ordered Ta0.25Nb0.75P in Pmm2; PET-MAD-S 1.6 (machine-learned potential); bulk modulus B0 170 GPa
stannous sulfide, 2D sheet, uniaxially strained by +3.2% along a shortest lattice vector; DFT-LDA (remark: doubtful: the k-points may have missed a band edge, or a crossing of bands); conduction band minimum below the vacuum level 3.60 eV
H8PbSn in Amm2; DFT-LDA (remark: doubtful: it relaxed to a cell whose proportions differ from the given one's by over 8%); calculated bandgap 0.00 eV
C2Mo2N3Nb3 in Amm2; SevenNet-0 (machine-learned potential); cell volume per atom 11.0 Å^3/atom
ordered Zr0.5Hf0.5O2 in Cmmm; MACE-MPA-0 (machine-learned potential); cell volume per atom 13.0 Å^3/atom
MgS6Zn5 in Cm, +3% [001] uniaxial strain; GGA-PBE; elastic strain energy 4.000 meV/atom; uniaxial tensile stress (negative in compression) 2.166 GPa
ordered TiSi0.75Ge0.25 in Pmmm, -2% (010) biaxial strain; PET-OMat-S (machine-learned potential); cell volume per atom 14.9 Å^3/atom
NiP2SnSe6 in C2; r2SCAN+rVV10; net magnetic moment μ 0.20 Bohr magnetons per atom
HfO5W in Pmc21; PW91 (remark: doubtful: it includes the strain energy of another functional's geometry); formation enthalpy -2.66 eV atom⁻¹
Ge4SSe2Te in Pm; rev-vdW-DF2; harmonic average of the effective mass of holes over crystal directions 0.519 m0
Pb3Y in Pm-3m; AM05; formation enthalpy -0.34 eV atom⁻¹ [experiment: formation enthalpy -112.1 kJ/mol (direct isoperibol calorimetry)]
trilithium vanadate in Pmn21, -0.75% (001) biaxial strain; GGA-PBEsol (remark: without LO-TO splitting); ω_max(Γ) 846 cm^-1 [experiment: unstrained Li3VO4 (Pmn21): highest zone-centre phonon 884 cm⁻¹ (powder, infrared absorption)]
BaNbS3 in P63/mmc; PET-OMAD-S (machine-learned potential); bulk modulus B0 51 GPa
LaPt4In in F-43m, +1% biaxial strain in the (001) plane, other dimensions held; GGA-PBEsol; N(E) within ~0.2 eV of EF 0.474 states/eV per atom; elastic strain energy 4.236 meV/atom; average in-plane normal stress (+ tensile, − compressive) 3.561 GPa
MoSn2 in P6222; DFT-LDA; shear modulus (VRH average) 83.47 GPa; Young's modulus (Voigt–Reuss–Hill average) 210.4 GPa; elastic tensor component C11 251.0 GPa; elastic tensor component C12 77.62 GPa; elastic tensor component C13 93.79 GPa
HfN3Ta2 in P-3m1; PET-OMat-S (machine-learned potential); lowest optical-branch frequency at the BZ center (negative for an imaginary mode) 89.91 cm^-1
LuO7Si2Y in C2, +2.25% [010] uniaxial strain; GGA-PBEsol; elastic strain energy 2.093 meV/atom; uniaxial tensile stress (negative in compression) 2.552 GPa
FeMnNi6 in P4/mmm, -1.6% (001) biaxial strain; DFT-LDA; strain perpendicular to the (001) plane 1.801 %
CPbSnTi in P3m1, at a pressure of 2 GPa; GGA-PBEsol; cell volume per atom 19.9 Å^3/atom
GeSi6 in R3m, +2% equibiaxial strain in (0001), other strain components zero; DFT-LDA; harmonic average of the effective mass of holes over crystal directions 0.197 m0; elastic strain energy 11.40 meV/atom; average in-plane normal stress (+ tensile, − compressive) 4.311 GPa
ordered WS1.5Te0.5 in P3m1; rVV10; calculated minimum direct energy gap 0.876 eV
As7Ga3In4 in R3m; GGA-PBEsol; bulk modulus B0 60 GPa
ReSe4Sn in P-6m2; GGA-PBEsol (remark: doubtful: it includes the strain energy of another functional's geometry); formation enthalpy 0.01 eV atom⁻¹
Mo3O5Se4 in Amm2; HSE; calculated bandgap 0.00 eV